Benchmark for Lu2In (P63/mmc)

Lattice constant c. Calculations give 6.468 Å with PBEsol and 6.547 Å with r2SCAN. In the lab it is 6.569 Å (powder).

Lattice constant a. Calculations give 5.19 Å with PBEsol and 5.24 Å with r2SCAN. Experiment gives 5.239 Å (powder).